LaAuO3 (No. 57) / r2SCAN / calculated E_g^dir: 2.22 eV
K2AuP (No. 63) / HSE06 / calculated E_g^dir: 1.50 eV
GeSiS3 (No. 14) / r²SCAN+rVV10 / calculated E_g^dir: 2.34 eV
NdScO3 (No. 62) / HSE06 (remark: 4f levels left out) / calculated E_g^dir: 6.15 eV / calculated E_g (with SOC): 6.12 eV; vs experiment: NdScO3 (Pnma): band gap 5.52 eV (film, ellipsometry)
ordered Mg0.75Zn0.25S (No. 31) / r2SCAN / calculated E_g^dir: 3.77 eV
BiGa2Se4 (No. 126) / HSE06+D3 / calculated E_g^dir: 2.83 eV / mass density: 6.21 g/cm3 / E_hull (compound itself excluded from the hull): -19 meV/atom
Sm2SiO4Se (Pbcm) / HSE06 (remark: 4f levels left out) / calculated E_g^dir: 3.69 eV
Sr2SiS4 (No. 11) / HSE06 / calculated E_g^dir: 4.11 eV; vs experiment: optical gap 4.35 eV (roughly, the onset of absorption, at an unstated temperature, by diffuse reflectance, on a powder)
NO3Br (No. 19) / HSE06 / calculated E_g^dir: 3.69 eV
Rb3AlO3 (No. 12) / HSE06 / calculated E_g^dir: 4.29 eV
AgAlSnS4 (No. 74) / r²SCANh / calculated E_g^dir: 1.50 eV / mass density: 4.41 g/cm3 / E_hull (compound itself excluded from the hull): 20 meV/atom
CdAlBiTe (No. 29) / HSE06 / calculated E_g^dir: 0.83 eV
MgAlCrS4 (No. 74) / HSE06 / calculated E_g^dir: 3.01 eV
CaIn2O4 (No. 227) / HSE06 / calculated E_g^dir: 3.56 eV; vs experiment: CaIn2O4 (Pnma): band gap 3.2 eV (powder, approximate, RuO2-loaded photocatalyst)
GeMoO4 (No. 12) / HSE06 / calculated E_g^dir: 1.70 eV / mass density: 6.38 g/cm3
Na3RhF6 (Fm-3m) / HSE06 / calculated E_g^dir: 4.64 eV